In₂SnSe (I4̄2d); r2SCAN+rVV10; modulus of rigidity (G) 17 GPa; Young's modulus 45 GPa
Sc₅Ni₂Bi (I4/mcm); r²SCAN; ρ_calc 5.53 g/cm3; decomposition energy ΔE_d (compound minus competing phases) 18 meV/atom; E_coh 4.44 eV atom⁻¹; DOS at the Fermi level 0.88 per eV per atom
orthorhombic LaScO3 (Pnma); Boltzmann equation in r2SCAN; coherence fraction κ_C/(κ_P + κ_C) at 300 K from r2SCAN BTE calculations 8.54 %; highest-to-lowest directional ratio of lattice thermal conductivity κ_l at 300 K obtained by solving the BTE with r2SCAN force constants 1.17; minimum over directions of the lattice thermal conductivity κ_l at 300 K from r2SCAN Boltzmann transport 4.71 W m⁻¹ K⁻¹; mean ratio of phonon line width to phonon frequency at 300 K (DFT-BTE, r2SCAN) 2.64 %; avg. lattice thermal conductivity (LTC) at 300 K with the r2SCAN meta-GGA 5.13 W m⁻¹ K⁻¹
Ge₂Te₃ (P3̄1m); r2SCAN+rVV10; mean free path above which phonons carry half of the heat at 300 K (Boltzmann transport, r²SCAN) 30.1 nm; 4-phonon to total scattering rate ratio for heat-carrying modes (phonon BTE, r2SCAN, 300 K) 6.0 %
Sr₂GeSe₂S₂ (Ama2); PBEsol, with HSE06's band energies (remark: not converged); hole mobility along the highest-mobility axis (full matrix elements) 13 cm²/(V s)
Tl2Ag2HfTe4 (C2/m); HSE06; atomic volume 30 Å^3/atom
Mg₂P₂Se₆ (R3̄); r2SCAN+rVV10; atomic volume 24 Å^3/atom; vs measured: volume = 23.91 Å³/atom (diffraction)
Sb₄Se₃S₃ (P2₁/m); PBEsol, with the gap widened to HSE06's; ε_∞ (scissor-corrected to the HSE06 gap) 12.2; ε_static (E_g widened to the HSE06 value) 64.9
(101̄) ZnHPO₄·H₂O surface (P1); r2SCAN+rVV10; surface formation energy 0.7 J m⁻²
D022 NbGa₃; r²SCAN; ρ_calc 8.00 g/cm3; decomposition energy ΔE_d (compound minus competing phases) -21 meV/atom; E_coh 4.09 eV atom⁻¹; DOS at the Fermi level 0.15 per eV per atom
HfV₂O₆ (C2/m); r2SCAN+U; modulus of rigidity (G) 41 GPa; Young's modulus 105 GPa
Be₂SnGeP₄ (I4̄); HSE06; total magnetic moment per atom 0.0 μB/atom
CdBe₃Se₄ (R3m); r²SCAN; κ_L along a at 300 K (BTE, r2SCAN) 13.55 W m⁻¹ K⁻¹; κ_ph(300 K) parallel to b from the Peierls–Boltzmann equation at the r²SCAN level 13.55 W m⁻¹ K⁻¹; lattice thermal conductivity along the c axis at 300 K (BTE, r2SCAN) 5.76 W m⁻¹ K⁻¹; mean free path above which phonons carry half of the heat at 300 K (Boltzmann transport, r²SCAN) 34.4 nm; direction-averaged phonon thermal conductivity of the isotopically pure crystal at 300 K from the Boltzmann transport equation with r2SCAN 12.04 W m⁻¹ K⁻¹; 4-phonon to total scattering rate ratio for heat-carrying modes (phonon BTE, r2SCAN, 300 K) 13.0 %
Mg16TiAl12 (I-43m), no spin; r²SCAN; atomic volume 19 Å^3/atom
Zn3V2O8 (Cmce); r²SCAN; κ_L along a at 300 K (BTE, r2SCAN) 3.07 W m⁻¹ K⁻¹; κ_ph(300 K) parallel to b from the Peierls–Boltzmann equation at the r²SCAN level 3.05 W m⁻¹ K⁻¹; lattice thermal conductivity along the c axis at 300 K (BTE, r2SCAN) 3.84 W m⁻¹ K⁻¹; mean free path above which phonons carry half of the heat at 300 K (Boltzmann transport, r²SCAN) 33.5 nm; direction-averaged phonon thermal conductivity of the isotopically pure crystal at 300 K from the Boltzmann transport equation with r2SCAN 3.33 W m⁻¹ K⁻¹; 4-phonon to total scattering rate ratio for heat-carrying modes (phonon BTE, r2SCAN, 300 K) 8.7 %
ScAg4 (I4/m); r²SCAN; E_f -0.2 eV atom⁻¹